{"compound": "CaOsBeH6", "space_group": "R3m, no. 160", "method": "PBE", "formation enthalpy [eV per atom]": -0.25}
{"compound": "KCaH3", "space_group": "Pnma, no. 62", "method": "r2SCAN", "mean atomic volume [Å³/atom]": 17.5}
{"compound": "Ba3Au2O6", "space_group": "Pmmm, no. 47", "method": "r2SCAN", "E_hull (compound itself excluded from the hull) [meV per atom]": 0}
{"compound": "Pd2ZnAl", "space_group": "P4/mmm, no. 123", "method": "r2SCAN", "formation enthalpy [eV per atom]": -0.74}
{"compound": "HT-LiCoO2", "method": "r2SCAN+U", "mean atomic volume [Å³/atom]": 8.0, "lab value": "volume 8.06 Å³/atom (diffraction)"}
{"compound": "tetradymite Bi2Te2S", "method": "HSE06", "theoretical Eg [eV]": 0.78, "lab value": "band gap 0.22 eV (polycrystal, from the Seebeck coefficient against temperature)"}
{"compound": "BaNb2WSe6", "space_group": "P-6", "method": "r2SCAN+rVV10", "formation enthalpy [eV per atom]": -1.20}
{"compound": "Na2MgGeS4", "space_group": "Pc, no. 7", "method": "r2SCAN+rVV10", "mean atomic volume [Å³/atom]": 21.7}
{"compound": "Ti2InH2", "space_group": "I4/mmm, no. 139", "method": "phonons alone in r2SCAN, at 300 K", "electron mean free path λ at room temperature (r2SCAN) [nm]": 4.9}
{"compound": "Tc2BH", "space_group": "P-3m1, no. 164", "method": "r2SCAN", "net spin moment [μB/atom]": 0.00}
{"compound": "LiBiTi2O6", "space_group": "P1, no. 1", "method": "r2SCAN", "theoretical Eg^dir [eV]": 3.03}
{"compound": "arsenopyrite-type RhP2", "space_group": "P21/c", "method": "r2SCAN", "D_calc [g/cm3]": 6.04, "E_hull (compound itself excluded from the hull) [meV per atom]": -38, "cohesive energy [eV per atom]": 4.81, "lab value": "density 6.119 g/cm³ (x-ray)"}
{"compound": "ReZn2Ge2", "space_group": "Fmmm, no. 69", "method": "r2SCAN", "net spin moment [μB/atom]": 0.00}
{"compound": "(PCl4)(TeCl5)", "space_group": "P4/n", "method": "r2SCAN+D4 with independent particles and HSE06's gap", "spread in the absorption edge across light polarizations [eV]": 0.99}
{"compound": "ScGeB", "space_group": "I41md, no. 109", "method": "r2SCAN", "formation enthalpy [eV per atom]": -0.49}
{"compound": "MgPd4In3", "space_group": "Im-3m, no. 229", "method": "PBEsol", "theoretical Eg [eV]": 0.00}